Simulation summary

Al4P3As (P-4m2, #115); r2SCAN; theoretical energy gap 1.7 eV
wurtzite silicon carbide, +1% biaxial strain in the (0001) plane; GFN1-xTB (tight binding); average volume per atom 12 A^3/atom; vs expt.: unstrained SiC (P63mc): volume 10.34 Å³/atom (diffraction)
cubic perovskite cesium germanium tribromide, on the lattice of CsCdBr3; SCAN; hole effective mass mh* harmonically averaged over directions 0.059 m_e
CoAl (cobalt aluminide) (P2_13, #198); PBEsol; average volume per atom 12 A^3/atom
hexagonal close-packed titanium, at 3 GPa; PBEsol; ρ(300 K) 49 μΩ cm; vs expt.: Ti (α, hcp, P63/mmc) at ambient pressure: resistivity 42 μΩ cm (293 K)
TiCu2Al (Fm-3m, #225), at 8 GPa; PET-OMAD-S (machine-learned potential); incompressibility 168 GPa
TiRuAl (I4mm, #107); PBEsol; net magnetic moment μ 0.2 Bohr magnetons per atom
ZrMoC2 (P-6m2, #187); PBEsol; D_calc 7.851 g cm⁻³; average nearest-neighbor distance ⟨dNN⟩ 2.203 angstrom; lattice parameter a 3.098 angstrom; unit cell dimension c 5.374 angstrom; Mo-site bond length averaged over the 6 nearest neighbours 2.168 angstrom